| Formula | Space group | System | Functional | Remark | Result | measured |
|---|---|---|---|---|---|---|
| ZnGaSnSb₃ | C222₁ | - | r2SCAN+rVV10 | - | ΔEf -0.1 eV/atom | - |
| LaYTiO₅ | P4/mmm | - | r²SCAN | - | mass density 4.52 g/cm³; formation energy with respect to competing phases 202 meV atom⁻¹; cohesive energy per atom 6.88 eV/atom | - |
| Li₂CaPaF₈ | I-4 | - | HSE | - | computed smallest direct gap 3.36 eV | - |
| Fe₃Ni₃Sb₄ | Pm | - | r2SCAN+rVV10 | - | atomic volume 16 Å3/atom | - |
| Pt2SeO5 | P3m1 | - | r2SCAN+rVV10 | - | net magnetization 0.0 μB/atom | - |
| TlGaO₃ | P6₃/mmc | - | r2SCANh | - | computed band gap 1.6 eV | - |
| Re₄Ge₃ | I-43d | - | r²SCAN | - | ΔEf 0.6 eV/atom | - |
| AuMoN | C2/m | - | r²SCAN | - | net magnetization 0.0 μB/atom | - |
| SbB₂O₂F₅ | P-1 | - | r²SCAN | - | incompressibility 15 GPa | - |
| ordered BeZr₀.₅Ti₀.₅O₃ | R-3 | - | r²SCAN | - | net magnetization 0.0 μB/atom | - |
| CuInSiSe4 | I-4 | light: 638, lifetime: 1, gap: HSE06, bands: semilocal, shift: -0.3 | HSE06, with r2SCAN's spin-orbit correction and a shift set by hand | with an input set by hand | computed band-gap energy (Eg) in the PV cell 1.80 eV | - |
| alpha-V₄As₃ | - | - | r²SCAN | - | maximum local magnetic moment 1.49 μB; net magnetization 0.00 T; spin polarization ratio at the Fermi energy (absolute value) 0.00 % | - |
| Pt₅Ge (011) | C2/m | - | r²SCAN | - | E_surf 1.6 J m⁻² | - |
| Pr2Cd3Sb4 | P3m1 | - | r2SCAN+rVV10 | 4f levels left out | computed band gap 0.0 eV | - |
| TbTiVN4 | Cmc21 | - | r²SCAN | - | mass density 6.93 g/cm³; formation energy with respect to competing phases 104 meV atom⁻¹; electronic DOS g(EF) 0.07 per eV per atom | - |
| HoCr₂O₅ | P2₁/c | - | r2SCAN+U | 4f moments left out | net magnetization 0.0 μB/atom | - |
| AlPO₄ (aluminium phosphate) | P-43m | (221)-oriented surface | r²SCAN | - | E_surf 1.1 J m⁻² | - |
| Fe₂O(SO₄)₂ | C2/m | - | r2SCAN+U+rVV10 | - | mass density 3.56 g/cm³; formation energy with respect to competing phases 0 meV atom⁻¹ | - |
| KBi2VO6 | Cc | - | r2SCAN+rVV10 | - | shear modulus 22 GPa; Young's modulus E 59 GPa | - |
| Tl₅Si₂ | P-3m1 | - | r²SCAN | - | ΔEf 0.0 eV/atom | - |
| Ca3N2 | Pnma | no spin | r²SCAN | - | atomic volume 17 Å3/atom | - |
| LiCu₅Al₆Te₁₂ | C2 | - | r²SCAN | - | net magnetization 0.0 μB/atom | - |
| Ag₂SeO₃ (silver selenite) | P2₁/c | - | the learned potential PET-MAD, at its own relaxed structure and not DFT's | - | volume V after geometry optimisation with a machine-learned force field 14.62 Å3/atom; E_f (MLIP energies, MLIP-relaxed geometries) -0.550 eV/atom; energy relative to competing phases from a machine-learning potential at its own optimized geometries 6 meV atom⁻¹ | volume 14.53 Å³/atom (diffraction), formation enthalpy -365.44 kJ/mol |
| Be₃P₄ | C222₁ | - | r2SCAN+rVV10 | - | net magnetization 0.0 μB/atom | - |